{"formula": "Be₃Hg₂S₄Se", "sg": "I-4m2", "xc": "DFT (PBEsol)", "remark": "without LO-TO splitting", "maximum zone-center phonon frequency (no LO-TO splitting) [cm⁻¹]": 580}
{"formula": "Cu₃Pt₄", "sg": "I4/mmm", "xc": "DFT (r2SCAN)", "remark": "without LO-TO splitting", "maximum zone-center phonon frequency (no LO-TO splitting) [cm⁻¹]": 242}
{"formula": "TiV2N", "sg": "P4/nmm", "xc": "PET-OMat-S (machine-learned potential)", "remark": "without LO-TO splitting", "maximum zone-center phonon frequency (no LO-TO splitting) [cm⁻¹]": 611}
{"formula": "O₂P₂Te", "sg": "I4/mmm", "xc": "hybrid DFT (HSE06)", "remark": "without LO-TO splitting", "maximum zone-center phonon frequency (no LO-TO splitting) [cm⁻¹]": 445}
{"formula": "AgAuIn₂Zn₂", "sg": "P3m1", "xc": "PET-OMat-S (machine-learned potential)", "remark": "without LO-TO splitting", "maximum zone-center phonon frequency (no LO-TO splitting) [cm⁻¹]": 146}
{"formula": "O₅Sc₂Sr₂", "sg": "P4/mmm", "xc": "rigid-ion Morse (force field)", "remark": "without LO-TO splitting", "maximum zone-center phonon frequency (no LO-TO splitting) [cm⁻¹]": 860}
{"formula": "Co₈NbTa₂W", "sg": "P-4m2", "xc": "SevenNet-0 (machine-learned potential)", "remark": "without LO-TO splitting", "maximum zone-center phonon frequency (no LO-TO splitting) [cm⁻¹]": 330}
{"formula": "dolomite (C₂CaMgO₆)", "case": "uniaxial ε_[11-20] = +1.6%, ε⊥ = 0", "xc": "DFT (PBEsol)", "remark": "without LO-TO splitting", "maximum zone-center phonon frequency (no LO-TO splitting) [cm⁻¹]": 1430, "measured": "unstrained C2CaMgO6 (R-3): highest zone-centre phonon = 1441 cm⁻¹ (295 K, Raman)"}
{"formula": "Cu₆GePt", "sg": "P-6m2", "xc": "SevenNet-l3i5 (machine-learned potential)", "remark": "without LO-TO splitting", "maximum zone-center phonon frequency (no LO-TO splitting) [cm⁻¹]": 230}
{"formula": "In2AlSe4", "sg": "I-4", "xc": "PET-OMat-S (machine-learned potential)", "remark": "without LO-TO splitting", "maximum zone-center phonon frequency (no LO-TO splitting) [cm⁻¹]": 335}
{"formula": "FeMg₄Ni₄Ru₃Ti₄", "sg": "P-43m", "xc": "PET-OMat-S (machine-learned potential)", "remark": "without LO-TO splitting", "maximum zone-center phonon frequency (no LO-TO splitting) [cm⁻¹]": 362}
{"formula": "Al₂STe₂", "sg": "Imm2", "xc": "BLYP", "remark": "without LO-TO splitting", "maximum zone-center phonon frequency (no LO-TO splitting) [cm⁻¹]": 438}